Computed values

- orthorhombic Co2SrO3 [Cmmm], biaxially strained by +0.8% in the (010) plane: PBE average DOS within approximately ±0.2 eV of the Fermi level 0.884 states/eV per atom, electron spin polarization in an energy window around EF -71.09 %, maximum spin magnetic moment on a single atom 1.526 μB, E_strained − E_unstrained 0.553 meV atom⁻¹, mean in-plane normal stress in the tension-positive convention 1.214 GPa
- trigonal PbSiP2 [P3m1], biaxially strained by -0.5% in the (0001) plane: r²SCAN+rVV10 calculated VBM–CBM gap 0.28 eV
- monoclinic Ni7CoSiGe7 [Cm], biaxially strained by +0.75% in the (100) plane: PBEsol maximum distance from Ni to its first-shell neighbors 2.851 angstrom, perpendicular strain ε⊥ along the (100) normal -0.843 %
- MnSb2F12, two-dimensional crystal, uniaxial strain εyy = +1.5%, y in-plane and ⊥ shortest lattice vector: r²SCAN+rVV10 maximum spin magnetic moment on a single atom 4.258 μB
- Mg5HgTe6 [P3m1]: HSE06@PBE calculated VBM–CBM gap 1.70 eV
- hcp Fe: PBEsol (remark: doubtful) average volume per atom 9.9 Å³/atom; vs lab value: Fe (Im-3m): volume = 11.78 Å³/atom (diffraction)
- cubic AlCu2Mo [F-43m]: PBE ρ 7.482 g cm⁻³, average nearest-neighbour interatomic distance 2.622 angstrom, length of lattice vector a 6.055 angstrom, Mo-site bond length averaged over the 8 nearest neighbours 2.622 angstrom
- orthorhombic PbAl2SrO6 [Imm2], pressure: 3 GPa: PBE calculated VBM–CBM gap 0.25 eV
- monoclinic ordered Ge0.5Si2.5N4 [Pm], biaxially strained by +2.25% in the (001) plane: MACE-MPA-0+D3(BJ) (machine-learned potential) average volume per atom 11.0 Å³/atom
- monoclinic Al2GaPAs2 [Cm]: PBEsol reciprocal of the direction-averaged inverse hole effective mass 0.222 mₑ
- orthorhombic La3Ge7 [Cmmm]: PET-MAD-S 1.6 (machine-learned potential) (remark: without LO-TO splitting) highest optical phonon frequency at Γ 189 cm^-1
- monoclinic Sn3InAu [Cc], -1% strain applied along the [001] axis: RPBE average DOS within approximately ±0.2 eV of the Fermi level 0.394 states/eV per atom
- monoclinic ordered Ge1.5Si1.5N4 [Cc], (100)-plane biaxial strain: +2%, cell clamped out of plane: PET-OMAD-S (machine-learned potential) E_strained − E_unstrained 12.67 meV atom⁻¹, mean in-plane normal stress in the tension-positive convention 8.566 GPa
- Au2ClBr [Amm2]: PET-MAD-S 1.6 (machine-learned potential) average volume per atom 22.2 Å³/atom
- HfVCSi [R3m]: AM05 average DOS within approximately ±0.2 eV of the Fermi level 0.751 states/eV per atom, average Fermi velocity 2.678 10⁵ m/s, electron spin polarization in an energy window around EF -5.39 %, maximum spin magnetic moment on a single atom 0.331 μB
- Ti2TaMoRu4 [P4/mmm]: r²SCAN ρ 10.81 g cm⁻³, average nearest-neighbour interatomic distance 2.675 angstrom, length of lattice vector a 4.346 angstrom, lattice parameter c 6.319 angstrom, Mo-site bond length averaged over the 8 nearest neighbours 2.711 angstrom
- cubic Ru2Th [Fd-3m], biaxially strained by +2% in the (001) plane: PBEsol E_strained − E_unstrained 1.382 meV atom⁻¹, mean in-plane normal stress in the tension-positive convention 0.905 GPa
- ordered W0.5Mo0.5S2, two-dimensional crystal, uniaxial strain εyy = +6%, y in-plane and ⊥ shortest lattice vector: PBEsol lowest ω_opt(Γ) (< 0 if imaginary) 130.6 cm^-1
- monoclinic RbCsGe2Cl6 [Pm], +1.6% strain applied along the [100] axis: PBE (remark: doubtful) CBM effective mass 0.89 mₑ
- orthorhombic HgSe [Cmcm]: r²SCAN+rVV10 average DOS within approximately ±0.2 eV of the Fermi level 0.432 states/eV per atom, average Fermi velocity 5.746 10⁵ m/s
- orthorhombic Hf3N2O3 [Cmcm], -1.5% strain applied along the [100] axis: PBE reciprocal of the direction-averaged inverse hole effective mass 0.885 mₑ
- tetragonal SrLi2GeS4 [I-42m], (001)-plane biaxial strain: +1.6%, cell clamped out of plane: PBE+D3 CBM effective mass 0.47 mₑ
- cubic GeTe [Fm-3m]: SevenNet-0 (machine-learned potential) E_form -0.11 eV per atom; vs lab value: GeTe (R3m): formation enthalpy = -7.8 kcal/mol, or -0.169 eV/atom (298 K)
- delta′-NbN [P63/mmc], -1% biaxial strain in the (11-20) plane: r²SCAN (remark: doubtful: it includes the strain energy of another functional's geometry) E_strained − E_unstrained 12.07 meV atom⁻¹
- rhombohedral MoVTaC2 [R3m], +4.5% strain applied along the [1-100] axis: PET-OMat-S (machine-learned potential) average volume per atom 11.8 Å³/atom
- tetragonal CrZr10Sb5 [I422]: PBEsol average DOS within approximately ±0.4 eV of the Fermi level 0.840 states/eV per atom
- Cd2Zn6S7Se [P3m1], -0.8% biaxial strain in the (0001) plane: PBEsol (remark: doubtful) perpendicular strain ε⊥ along the (0001) normal 0.574 %
- cubic ZrSnO3 [Pm-3m], pressure: 5 GPa: BLYP VRH Poisson's ratio 0.304, polycrystalline P-wave velocity 6.747 km/s, polycrystalline shear wave velocity 3.580 km/s, θD from the mean sound velocity 488.5 K
- hexagonal Al3InC3 [P-6m2], +1% uniaxial deformation along [0001], cell otherwise fixed: PW91 average DOS within approximately ±0.2 eV of the Fermi level 0.264 states/eV per atom
- tetragonal ordered Sc0.5In0.5N [P4/mmm], +1.5% strain applied along the [001] axis: MS2 lowest ω_opt(Γ) (< 0 if imaginary) 167.3 cm^-1
- NiFe2 [I4/mmm]: PBEsol magnetic moment per atom 1.88 μB per atom
- CoPt3Al6 [P3m1], +2.4% biaxial strain in the (0001) plane, other dimensions held: PBEsol average nearest-neighbour interatomic distance 2.505 angstrom, minimum distance from Co to its nearest neighbors 2.418 angstrom, maximum distance from Co to its first-shell neighbors 2.895 angstrom